First-principles data

1. Bi2O2Se [I4/mmm, tetragonal]: DFT-PBEsol a-axis lattice constant 3.874 Å, lattice constant c 12.15 Å, crystallographic density Dx 9.635 g/cm3, average nearest-neighbour interatomic distance 2.504 Å, shortest bond length from Se to its first coordination sphere 3.261 Å, longest Se bond length in the first coordination shell 3.874 Å [measured: a = 3.891, c = 12.213 Å (diffraction)]
2. Sr2CN2Cl2 [C2/m, monoclinic]: DFT-r2SCAN a-axis lattice constant 9.666 Å, lattice parameter b 4.269 Å, lattice constant c 7.277 Å, crystallographic density Dx 3.196 g/cm3, average nearest-neighbour interatomic distance 2.136 Å, lattice parameter β (conventional cell) 98.02 ° [measured: a = 9.623, b = 4.251, c = 7.25 Å (single crystal, single-crystal structure determination, on the paper's own axes)]
3. NaAlP2Se3S3 [P1, triclinic]: HSE06+D3 a-axis lattice constant 6.218 Å, lattice parameter b 6.233 Å, lattice constant c 7.057 Å, crystallographic density Dx 3.230 g/cm3, average nearest-neighbour interatomic distance 2.199 Å
4. intermetallic YScAuAg [F-43m, cubic]: DFT-r2SCAN a-axis lattice constant 7.011 Å, crystallographic density Dx 8.457 g/cm3, average nearest-neighbour interatomic distance 3.036 Å
5. intermetallic Ti3Cu [P4/mmm, tetragonal]: DFT-r2SCAN a-axis lattice constant 2.888 Å, lattice constant c 7.526 Å, crystallographic density Dx 5.482 g/cm3, average nearest-neighbour interatomic distance 2.734 Å [measured: a = 4.127, c = 3.588 Å (tetragonal)]
6. intermetallic VCo [Pm-3m, cubic]: DFT-r2SCAN a-axis lattice constant 2.889 Å, crystallographic density Dx 7.568 g/cm3, average nearest-neighbour interatomic distance 2.502 Å
7. ordered In0.75Ga0.25Se0.5S0.5 [R3m, rhombohedral]: r²SCAN+D3(BJ) a-axis lattice constant 3.875 Å, lattice constant c 49.20 Å, crystallographic density Dx 4.953 g/cm3, average nearest-neighbour interatomic distance 2.537 Å, shortest bond length from Ga to its first coordination sphere 2.494 Å, longest Ga bond length in the first coordination shell 2.618 Å
8. chalcopyrite CuInS2 [I-42d], +1% biaxial strain in the (001) plane: DFT-HSE06 a-axis lattice constant 5.606 Å, lattice constant c 11.04 Å, crystallographic density Dx 4.639 g/cm3, average nearest-neighbour interatomic distance 2.385 Å, shortest bond length from Cu to its first coordination sphere 2.353 Å, longest Cu bond length in the first coordination shell 2.353 Å [measured: unstrained CuInS2 (I-42d): a = 5.52 Å (298 K); unstrained CuInS2 (roquesite, I-42d): density 4.74 g/cm³ (X-ray density)]
9. ordered In0.75Ga0.25Se0.75S0.25 [Cm, monoclinic], [001] axis strained uniaxially by +1.5%: r²SCAN+D3(BJ) a-axis lattice constant 16.67 Å, lattice parameter b 3.896 Å, lattice constant c 6.889 Å, crystallographic density Dx 5.117 g/cm3, average nearest-neighbour interatomic distance 2.535 Å, shortest bond length from Se to its first coordination sphere 2.465 Å
10. intermetallic VFeRhPt [Pmmm, orthorhombic], [001] axis strained uniaxially by +1%: DFT-r2SCAN (remark: doubtful) a-axis lattice constant 3.684 Å, lattice parameter b 3.799 Å, lattice constant c 3.921 Å, crystallographic density Dx 12.25 g/cm3, average nearest-neighbour interatomic distance 2.646 Å, shortest bond length from Rh to its first coordination sphere 2.646 Å
11. indium gallium aluminum arsenide InGaAlAs3 [P3m1, trigonal], [0001] axis strained uniaxially by +1.5%: DFT-r2SCAN a-axis lattice constant 4.097 Å, lattice constant c 10.26 Å, crystallographic density Dx 4.857 g/cm3, average nearest-neighbour interatomic distance 2.497 Å, shortest bond length from In to its first coordination sphere 2.585 Å, longest In bond length in the first coordination shell 2.658 Å
12. SrTiSi2O7 [Cmcm, orthorhombic], [001] axis strained uniaxially by +1.5%: DFT-r2SCAN a-axis lattice constant 5.331 Å, lattice parameter b 14.42 Å, lattice constant c 7.189 Å, crystallographic density Dx 3.651 g/cm3, average nearest-neighbour interatomic distance 1.717 Å, shortest bond length from O to its first coordination sphere 1.589 Å
13. RbTaSCl4 [C2, monoclinic]: DFT-PBEsol a-axis lattice constant 11.62 Å, lattice parameter b 5.095 Å, lattice constant c 7.029 Å, crystallographic density Dx 3.786 g/cm3, average nearest-neighbour interatomic distance 2.458 Å, lattice parameter β (conventional cell) 111.8 °
14. AgCuAl6 [Fm-3m]: DFT-r2SCAN a-axis lattice constant 7.930 Å, crystallographic density Dx 4.439 g/cm3, average nearest-neighbour interatomic distance 2.804 Å
15. intermetallic PtAg3 [Pm-3m, cubic]: DFT-r2SCAN a-axis lattice constant 4.052 Å, crystallographic density Dx 12.95 g/cm3, average nearest-neighbour interatomic distance 2.865 Å, average nearest-neighbor distance around Ag (CN = 12) 2.865 Å
16. silver cadmium indium selenide AgCd2InSe4 [I-42m, tetragonal]: DFT-r2SCAN a-axis lattice constant 6.148 Å, lattice constant c 12.05 Å, crystallographic density Dx 5.566 g/cm3, average nearest-neighbour interatomic distance 2.625 Å
17. intermetallic Hf3TiIn [Imm2, orthorhombic], [100] axis strained uniaxially by +2%: DFT-r2SCAN a-axis lattice constant 3.322 Å, lattice parameter b 4.049 Å, lattice constant c 15.75 Å, crystallographic density Dx 10.95 g/cm3, average nearest-neighbour interatomic distance 2.994 Å, shortest bond length from In to its first coordination sphere 3.068 Å
18. Sc2CuGa3 [Pmm2]: DFT-r2SCAN a-axis lattice constant 3.272 Å, lattice parameter b 4.247 Å, lattice constant c 7.346 Å, crystallographic density Dx 5.900 g/cm3, average nearest-neighbour interatomic distance 2.580 Å, average nearest-neighbor distance around Cu (CN = 3) 2.401 Å
19. lanthanum scandium rhodium silicide LaScRhSi2 [I-4m2, tetragonal]: DFT-r2SCAN a-axis lattice constant 4.198 Å, lattice constant c 11.11 Å, crystallographic density Dx 5.817 g/cm3, average nearest-neighbour interatomic distance 2.661 Å
20. Cd4SbAsI2 [I-4, tetragonal]: DFT-HSE06 a-axis lattice constant 6.602 Å, lattice constant c 13.38 Å, crystallographic density Dx 5.125 g/cm3, average nearest-neighbour interatomic distance 2.734 Å
21. barium zirconium lead oxide Ba3Zr2PbO9 [P-3m1, trigonal], -2.25% (0001) biaxial strain: DFT-r2SCAN a-axis lattice constant 5.845 Å, lattice constant c 7.456 Å, crystallographic density Dx 7.117 g/cm3, average nearest-neighbour interatomic distance 2.247 Å, shortest bond length from O to its first coordination sphere 2.070 Å, longest O bond length in the first coordination shell 2.136 Å
22. yttrium zirconium nitride Y2ZrN3 [I4/mmm, tetragonal]: DFT-r2SCAN a-axis lattice constant 3.386 Å, lattice constant c 14.30 Å, crystallographic density Dx 6.299 g/cm3, average nearest-neighbour interatomic distance 2.316 Å
23. Ti4Zn [I4/mmm]: DFT-r2SCAN a-axis lattice constant 2.889 Å, lattice constant c 19.84 Å, crystallographic density Dx 5.151 g/cm3, average nearest-neighbour interatomic distance 2.819 Å, average nearest-neighbor distance around Zn (CN = 12) 2.816 Å
24. InO [I4/mmm], +2% biaxial strain in the (001) plane: DFT-r2SCAN a-axis lattice constant 4.001 Å, lattice constant c 9.383 Å, crystallographic density Dx 5.784 g/cm3, average nearest-neighbour interatomic distance 2.218 Å, shortest bond length from O to its first coordination sphere 2.218 Å, longest O bond length in the first coordination shell 2.218 Å